Calculated properties

Mg2ZnO3 (I4/mmm), -1.6% biaxial strain in the (001) plane; DFT (PBEsol); mh* (harmonic average over directions): 0.798 mₑ; energy difference ΔE with respect to the unstrained lattice: 5.054 meV atom⁻¹; average in-plane stress (tensile positive): -5.473 GPa
HgPtAs₂ (R3m, #160); PET-MAD-S 1.6 (machine-learned potential) (remark: without LO-TO splitting); highest optical phonon frequency at Γ: 217 cm^-1
chloromagnesite (magnesium dichloride), (0001) in-plane biaxial strain of +2.4%, no out-of-plane cell relaxation; PBE+D3(BJ); lowest optical phonon frequency at Γ (imaginary shown as negative): 151.3 cm^-1
Sr₂TiPbO₆ (Fm3̄m, #225); SevenNet-0 (machine-learned potential); shear modulus (VRH average): 63.25 GPa; Young's modulus (Voigt–Reuss–Hill average): 162.7 GPa; C11: 231.2 GPa; C12: 74.90 GPa; C44: 54.88 GPa
ReO3-type tungsten(VI) oxide, (110) in-plane biaxial strain of +1.5%, no out-of-plane cell relaxation; DFT (PBEsol) (remark: without LO-TO splitting); highest optical phonon frequency at Γ: 542 cm^-1
GeBiSbTe₄, two-dimensional crystal, uniaxial strain of +3% parallel to the shortest primitive vector, no Poisson relaxation; HSE06@PBE (remark: doubtful); electron affinity χ: 4.23 eV
double perovskite Ca₂TiSiO₆, +3% equibiaxial strain in (001); DFT (r2SCAN); atomic volume: 10.6 Å3/atom; vs measured: unstrained Ca2TiSiO6 (Fm-3m): volume 10.17 Å³/atom (diffraction)
Sr₃SnO₄, two-dimensional crystal; SCAN (remark: doubtful); ionization energy: 3.15 eV
Ba₄GaTaO₈ (C2/m, #12), ε_[100] = +3.6%, uniaxial; RPBE (remark: doubtful); mh* (harmonic average over directions): 4.267 mₑ
YAlSe₃ (R32, #155), -1% equibiaxial strain in (0001); DFT (PBEsol); lattice constant a: 6.724 angstrom; unit cell dimension c: 18.35 angstrom; calculated density: 4.893 g/cm^3; mean NN distance: 2.616 angstrom; min. Al–1NN distance: 2.575 angstrom; first-shell Al bond distance (max.): 2.603 angstrom
tin(IV) selenide (P6₂22, #180); DFT (PBEsol); atomic volume: 42.2 Å3/atom; vs measured: SnSe2 (P-3m1): volume 25.73 Å³/atom (diffraction)
Au₂WS₄ (P4̄2m, #111), [110] axis strained by +3%, remaining dimensions unchanged; PBE+D3(BJ) (remark: without LO-TO splitting); highest optical phonon frequency at Γ: 425 cm^-1
NaAgSc₂Te₂Se₂ (P4/mmm, #123); DFT (PBEsol); theoretical band gap: 0.00 eV
ordered GeS₀.₅Te₀.₅ (Pm, #6), shear strain of +3% between the [001] and [010] directions; CHGNet 0.3.0 (machine-learned potential); energy difference ΔE with respect to the unstrained lattice: -1.628 meV atom⁻¹; shear stress: 0.025 GPa
ordered In₀.₅Ga₀.₅Se (R3m, #160), -2.4% equibiaxial strain in (0001); SevenNet-l3i5+D3(BJ) (machine-learned potential); lowest optical phonon frequency at Γ (imaginary shown as negative): 35.56 cm^-1
ordered PbSe₀.₅Te₀.₅ (P3m1, #156); PET-OMat-S (machine-learned potential) (remark: without LO-TO splitting); highest optical phonon frequency at Γ: 113 cm^-1
Ta2S5 (Pmmn); LAK (remark: doubtful: it includes the strain energy of another functional's geometry); ΔHf: -0.95 eV per atom
magnesium niobate (P4₂/mnm, #136); SevenNet-l3i5 (machine-learned potential); lowest optical phonon frequency at Γ (imaginary shown as negative): -103.6 cm^-1
ordered In₀.₂₅Ga₀.₇₅S (P3m1, #156); PBE+D3(BJ); ΔHf: -0.67 eV per atom
In7AlP7As (Pm), +1.5% biaxial strain in the (001) plane; MACE-MPA-0 (machine-learned potential); atomic volume: 26.7 Å3/atom
CaAl2S4 (Fd-3m); PET-OMat-S (machine-learned potential); K0: 70 GPa
SnHfSi₂O₈ (Imm2, #44), under an applied pressure of 5 GPa; DFT (r2SCAN); mh* (harmonic average over directions): 1.554 mₑ
TaRu (P4/mmm, #123), Cmmm starting structure; DFT (PBEsol); ΔHf: -0.28 eV per atom
La₂ScAlO₆ (P6̄m2, #187); DFT (PBEsol); lattice constant a: 3.724 angstrom; unit cell dimension c: 11.73 angstrom; calculated density: 5.256 g/cm^3; mean NN distance: 2.043 angstrom